Computed values

PET-OMAD-S (machine-learned potential) predicts that wurtzite aluminum nitride (P6_3mc) (remark: without LO-TO splitting) has a top zone-centre optical mode of 712 cm⁻¹. When AlN (F-43m) is measured, the highest zone-centre phonon is 646 cm⁻¹ (film, infrared spectroscopic ellipsometry).
GFN1-xTB (tight binding) predicts that ordered AlP0.5As0.25Sb0.25 (Pmm2) (ε_biax = -1% in the (010) plane) (remark: without LO-TO splitting) has a top zone-centre optical mode of 415 cm⁻¹.
r2SCAN gives NaTl-type LiIn (remark: doubtful; without LO-TO splitting) a top zone-centre optical mode of 277 cm⁻¹.
MACE-MPA-0+D3(BJ) (machine-learned potential) gives BaSr2Zr3O9 (P-3m1) (remark: without LO-TO splitting) a top zone-centre optical mode of 800 cm⁻¹.
PBEsol gives ordered Ba0.5Sr0.5HfO3 (R3m) (remark: without LO-TO splitting) a top zone-centre optical mode of 837 cm⁻¹.
PBE gives ordered Hf0.5Zr0.5Se2 (I-4m2) (+3% strain along [001], no Poisson relaxation) (remark: without LO-TO splitting) a top zone-centre optical mode of 195 cm⁻¹.
PET-OMat-S (machine-learned potential) gives Pt2Zn3 (P63/mmc) (remark: without LO-TO splitting) a top zone-centre optical mode of 184 cm⁻¹.
PBEsol predicts that Tl3Br2I (P-6m2) (+1% [0001] uniaxial strain) (remark: without LO-TO splitting) has a top zone-centre optical mode of 111 cm⁻¹.
PET-MAD-S 1.6 (machine-learned potential) predicts that YAlN2 (P4/mmm) (lattice fixed to that of YScN2) (remark: without LO-TO splitting) has a top zone-centre optical mode of 534 cm⁻¹.
Stillinger-Weber (force field) predicts that Cd2ZnS2Se (I-4m2) (ε_biax = -0.5% in the (001) plane) (remark: without LO-TO splitting) has a top zone-centre optical mode of 436 cm⁻¹.
PBEsol predicts that WO3 (tungsten(VI) oxide) (P4/nmm) (ε_biax = -3% in the (110) plane) (remark: without LO-TO splitting) has a top zone-centre optical mode of 1139 cm⁻¹.
r2SCAN predicts that xenotime yttrium phosphate (+6.75% shear, axes [100] and [001]) (remark: without LO-TO splitting) has a top zone-centre optical mode of 1065 cm⁻¹. In experiments on unstrained YPO4 (I41/amd), the highest zone-centre phonon is 1058 cm⁻¹ (Raman).
r2SCAN predicts that CuAl5 (P-3m1) (remark: without LO-TO splitting) has a top zone-centre optical mode of 343 cm⁻¹.
r2SCAN+rVV10 predicts that ordered W0.5Mo0.5SSe (P-6m2) (remark: without LO-TO splitting) has a top zone-centre optical mode of 429 cm⁻¹.
GFN1-xTB (tight binding) predicts that Al3PAs2 (Imm2) (under 3 GPa) (remark: without LO-TO splitting) has a top zone-centre optical mode of 435 cm⁻¹.
MACE-MPA-0 (machine-learned potential) predicts that ordered Mg0.875Zn0.125Se (Cmmm) (remark: without LO-TO splitting) has a top zone-centre optical mode of 299 cm⁻¹.
MEAM (force field) gives PdNi2 (Immm) (remark: without LO-TO splitting) a top zone-centre optical mode of 242 cm⁻¹.
LDA predicts that Mg2Pb (magnesium plumbide) (Fm-3m) (remark: without LO-TO splitting) has a top zone-centre optical mode of 210 cm⁻¹.
PBEsol+D3(BJ) gives 2H-aluminum phosphide (+2% [1-100] uniaxial strain) (remark: without LO-TO splitting) a top zone-centre optical mode of 440 cm⁻¹.
LDA predicts that Zn2STe (P3m1) (-0.75% biaxial strain in the (11-20) plane) (remark: without LO-TO splitting) has a top zone-centre optical mode of 318 cm⁻¹.
PBE predicts that LuAlN2 (I4_1/amd) (remark: without LO-TO splitting) has a top zone-centre optical mode of 629 cm⁻¹.
PET-OMat-S (machine-learned potential) predicts that In2NAs (R3m) (-1% biaxial strain in the (0001) plane) (remark: without LO-TO splitting) has a top zone-centre optical mode of 450 cm⁻¹.
vdW-DF-C09 gives SrAuAs (P6_3/mmc) (remark: without LO-TO splitting) a top zone-centre optical mode of 173 cm⁻¹.
PET-OMat-S+D3(BJ) (machine-learned potential) gives monoclinic gallium(III) oxide (remark: without LO-TO splitting) a top zone-centre optical mode of 724 cm⁻¹. Experimentally, it has a highest zone-centre phonon of 763 cm⁻¹ (β, 298 K, Ag(10), highest Raman-active mode).